At the PBEsol level, Al3P2As (space group Imm2) shows a lattice constant a of 3.919 Å, a lattice constant b of 11.75 Å, a lattice constant c of 5.536 Å, a density of 2.837 g/cm³, a mean distance to the nearest neighbour of 2.382 Å and a shortest distance from As to its first shell of neighbours of 2.440 Å.

According to PBEsol, rutile GeO2 (at 7.5 GPa) has a lattice constant a of 4.370 Å, a lattice constant c of 2.872 Å, a density of 6.335 g/cm³, a mean distance to the nearest neighbour of 1.874 Å, a shortest distance from O to its first shell of neighbours of 1.874 Å and a longest distance from O to its first shell of neighbours of 1.886 Å. In the lab, GeO2 (tetragonal, P42/mnm) at ambient pressure shows a = 4.396, c = 2.863 Å. In the lab, GeO2 (α, tetragonal, P42/mnm) at ambient pressure shows a density of 6.239 g/cm³ (293 K).

At the PBEsol level, ZrPdSi2 (space group P21/m) (at 6 GPa) shows a lattice constant a of 5.044 Å, a lattice constant b of 3.449 Å, a lattice constant c of 7.143 Å, a density of 6.792 g/cm³, a mean distance to the nearest neighbour of 2.449 Å and a mean distance from the Zr site to its 7 nearest neighbours of 2.717 Å.

According to PBEsol, AgInPt3O8 (space group R3m) has a lattice constant a of 6.175 Å, a lattice constant c of 14.96 Å, a density of 9.435 g/cm³ and a mean distance to the nearest neighbour of 2.047 Å.

At the r2SCAN+D3(BJ) level, VMo3Te2S6 (space group Pm) shows a lattice constant a of 5.951 Å, a lattice constant b of 3.220 Å, a lattice constant c of 12.66 Å, a density of 5.478 g/cm³, a mean distance to the nearest neighbour of 2.436 Å and a β of the conventional cell of 100.8 °.

According to PBE+U, Na4Cr3Fe3O12 (space group F222) has a lattice constant a of 5.981 Å, a lattice constant b of 9.063 Å and a lattice constant c of 17.86 Å.

At the PBEsol level, W3Hf5Si6Ge2 (space group Pmm2) (+2.4% uniaxial strain along [010]) shows a lattice constant a of 3.165 Å, a lattice constant b of 8.299 Å, a lattice constant c of 10.06 Å, a density of 11.05 g/cm³, a mean distance to the nearest neighbour of 2.659 Å and a shortest distance from Ge to its first shell of neighbours of 2.620 Å.

At the PBE+U level, BiMn3O6 (space group P63mc) shows a lattice constant a of 7.010 Å and a lattice constant c of 5.895 Å.

According to PBE+D3(BJ), ordered SnS0.25Se1.25Te0.5 (space group P3m1) (+2% biaxial strain in the (0001) plane) has a lattice constant a of 3.939 Å, a lattice constant c of 23.89 Å, a density of 5.984 g/cm³, a mean distance to the nearest neighbour of 2.777 Å, a shortest distance from Te to its first shell of neighbours of 2.928 Å and a longest distance from Te to its first shell of neighbours of 2.940 Å.

According to r²SCAN, YInN2 (space group P21/m) (+1.5% biaxial strain in the (010) plane) has a lattice constant a of 6.808 Å, a lattice constant b of 4.775 Å, a lattice constant c of 7.668 Å, a density of 6.879 g/cm³, a mean distance to the nearest neighbour of 2.365 Å and a shortest distance from N to its first shell of neighbours of 2.332 Å.

At the r²SCAN level, VCuBr2F (space group P2/m) (at 2.5 GPa) shows a lattice constant a of 3.982 Å, a lattice constant b of 3.580 Å, a lattice constant c of 7.044 Å, a density of 5.007 g/cm³, a mean distance to the nearest neighbour of 2.312 Å and a shortest distance from Cu to its first shell of neighbours of 2.525 Å.

According to LDA, Al3BN4 (space group P3m1) has a lattice constant a of 2.963 Å, a lattice constant c of 9.578 Å, a density of 3.370 g/cm³, a mean distance to the nearest neighbour of 1.745 Å, a shortest distance from B to its first shell of neighbours of 1.507 Å and a longest distance from B to its first shell of neighbours of 1.507 Å.

According to r²SCAN, Zn6P3As (space group R-3m) has a lattice constant a of 8.105 Å, a lattice constant c of 9.742 Å, a density of 5.035 g/cm³ and a mean distance to the nearest neighbour of 2.449 Å.

According to PBEsol, Ta5SbAs3 (space group Cm) (+1% biaxial strain in the (001) plane) has a lattice constant a of 14.11 Å, a lattice constant b of 3.439 Å, a lattice constant c of 9.715 Å, a density of 12.29 g/cm³, a mean distance to the nearest neighbour of 2.666 Å and a shortest distance from As to its first shell of neighbours of 2.617 Å.

At the PBE level, an isolated sheet of ordered YCI0.5Br0.5 (-1% uniaxial strain along a shortest lattice vector) shows a lattice constant a of 3.807 Å, a lattice constant b of 7.174 Å, a mean distance to the nearest neighbour of 2.218 Å, a height between the outermost atoms of 6.830 Å, a shortest distance from Br to its first shell of neighbours of 2.895 Å and a longest distance from Br to its first shell of neighbours of 3.093 Å.

According to rev-vdW-DF2, GeBi4Te7 (space group P-3m1) has a lattice constant a of 4.395 Å, a lattice constant c of 24.09 Å, a density of 7.426 g/cm³, a mean distance to the nearest neighbour of 3.083 Å, a shortest distance from Ge to its first shell of neighbours of 3.027 Å and a longest distance from Ge to its first shell of neighbours of 3.027 Å. Measurements on GeBi4Te7 (P-3m1) find a = 4.348, c = 23.92 Å and a density of 7.638 g/cm³ (trigonal, calculated from X-ray cell).

According to rVV10, GeSb2S4 (space group R3m) (at 3 GPa) has a lattice constant a of 3.874 Å, a lattice constant c of 36.75 Å, a density of 4.636 g/cm³, a mean distance to the nearest neighbour of 2.665 Å, a shortest distance from Ge to its first shell of neighbours of 2.532 Å and a longest distance from Ge to its first shell of neighbours of 2.532 Å.

At the PBE level, Li2In3Sn2Pb (space group Pmmm) (-0.75% biaxial strain in the (001) plane) shows a lattice constant a of 4.499 Å, a lattice constant b of 4.681 Å, a lattice constant c of 9.495 Å, a density of 6.668 g/cm³, a mean distance to the nearest neighbour of 3.233 Å and a shortest distance from Pb to its first shell of neighbours of 3.246 Å.

At the PBE+D3(BJ) level, HfZrNbS6 (space group P3m1) (-1.2% biaxial strain in the (0001) plane) shows a lattice constant a of 3.478 Å, a lattice constant c of 17.23 Å, a density of 5.105 g/cm³, a mean distance to the nearest neighbour of 2.511 Å, a shortest distance from S to its first shell of neighbours of 2.496 Å and a longest distance from S to its first shell of neighbours of 2.528 Å.

According to rev-vdW-DF2, ordered W0.75Mo0.25S0.25Se1.75 (space group P3m1) (-1% biaxial strain in the (0001) plane) has a lattice constant a of 3.252 Å, a lattice constant c of 26.11 Å, a density of 8.558 g/cm³, a mean distance to the nearest neighbour of 2.517 Å, a shortest distance from S to its first shell of neighbours of 2.427 Å and a longest distance from S to its first shell of neighbours of 2.427 Å.

At the PBE level, Si2CGe (space group R3m) (+0.5% uniaxial strain along [0001]) shows a lattice constant a of 3.447 Å, a lattice constant c of 18.04 Å, a density of 3.778 g/cm³, a mean distance to the nearest neighbour of 2.050 Å, a shortest distance from Si to its first shell of neighbours of 1.920 Å and a longest distance from Si to its first shell of neighbours of 2.062 Å.

According to PBE, Ru5Pt (space group P-6m2) (+1.5% biaxial strain in the (0001) plane) has a lattice constant a of 2.776 Å, a lattice constant c of 12.94 Å, a density of 13.48 g/cm³, a mean distance to the nearest neighbour of 2.650 Å, a shortest distance from Ru to its first shell of neighbours of 2.614 Å and a longest distance from Ru to its first shell of neighbours of 2.776 Å.

According to rev-vdW-DF2, WTaSe2Te2 (space group P3m1) (at 2 GPa) has a lattice constant a of 3.461 Å, a lattice constant c of 13.12 Å, a density of 9.490 g/cm³, a mean distance to the nearest neighbour of 2.634 Å, a shortest distance from Se to its first shell of neighbours of 2.563 Å and a longest distance from Se to its first shell of neighbours of 2.584 Å.

According to PBEsol, Cd5S4Se (space group R3m) (at 6 GPa) has a lattice constant a of 4.046 Å, a lattice constant c of 49.59 Å, a density of 5.452 g/cm³, a mean distance to the nearest neighbour of 2.468 Å and a mean distance from the Cd site to its 4 nearest neighbours of 2.479 Å.

At the PBEsol level, ordered Mg0.6Cd0.2Hg0.2S0.2Se0.8 (space group Pm) shows a lattice constant a of 7.291 Å, a lattice constant b of 4.226 Å, a lattice constant c of 17.27 Å, a density of 4.623 g/cm³, a mean distance to the nearest neighbour of 2.549 Å and a β of the conventional cell of 97.91 °.

At the PBEsol level, ordered K0.5Na0.5BiHf2O6 (space group Pmm2) (+0.5% biaxial strain in the (100) plane) shows a lattice constant a of 5.707 Å, a lattice constant b of 8.249 Å, a lattice constant c of 5.919 Å, a density of 8.260 g/cm³, a mean distance to the nearest neighbour of 2.105 Å and a shortest distance from O to its first shell of neighbours of 2.008 Å.

At the PBE level, HfTaNb2N4 (space group C2/m) (+1% uniaxial strain along [100]) shows a lattice constant a of 10.51 Å, a lattice constant b of 3.132 Å, a lattice constant c of 5.469 Å, a density of 11.24 g/cm³, a mean distance to the nearest neighbour of 2.190 Å and a shortest distance from N to its first shell of neighbours of 2.163 Å.

At the PBEsol level, Ru2CoIrSi8 (space group R3m) (at 12 GPa) shows a lattice constant a of 3.704 Å, a lattice constant c of 40.92 Å, a density of 6.945 g/cm³, a mean distance to the nearest neighbour of 2.331 Å, a shortest distance from Co to its first shell of neighbours of 2.204 Å and a longest distance from Co to its first shell of neighbours of 2.290 Å.

According to PBEsol, Pd3Ni3GeSi2 (space group Pm) (-1.5% uniaxial strain along [100]) has a lattice constant a of 6.116 Å, a lattice constant b of 3.426 Å, a lattice constant c of 6.204 Å, a density of 9.068 g/cm³, a mean distance to the nearest neighbour of 2.339 Å and a shortest distance from Ni to its first shell of neighbours of 2.275 Å.

At the PBE level, tetragonal BaTiO3 (space group P4mm) (+0.8% uniaxial strain along [001]) shows a lattice constant a of 3.990 Å, a lattice constant c of 4.261 Å, a density of 5.709 g/cm³, a mean distance to the nearest neighbour of 2.091 Å, a shortest distance from Ba to its first shell of neighbours of 2.820 Å and a longest distance from Ba to its first shell of neighbours of 3.020 Å. Measurements on unstrained BaTiO3 (P4mm) find a density of 5.9 g/cm³ (single crystal, given as specific gravity). Measurements on unstrained BaTiO3 (tetragonal perovskite, P4mm) find a = 3.994, c = 4.038 Å (298 K).

At the rev-vdW-DF2 level, ordered NbSe1.5Te0.5 (space group P3m1) (at 4 GPa) shows a lattice constant a of 3.440 Å, a lattice constant c of 12.61 Å, a density of 7.072 g/cm³, a mean distance to the nearest neighbour of 2.619 Å and a mean distance from the Nb site to its 6 nearest neighbours of 2.637 Å.

At the PBE level, TiO2 (space group Fd-3m) (at 1.5 GPa) shows a lattice constant a of 8.359 Å, a density of 1.816 g/cm³, a mean distance to the nearest neighbour of 1.810 Å, a shortest distance from O to its first shell of neighbours of 1.810 Å, a longest distance from O to its first shell of neighbours of 1.810 Å and a change in volume of -1.591 %. Measurements on TiO2 (rutile, P42/mnm) at ambient pressure find a density of 4.26 g/cm³ (specific gravity).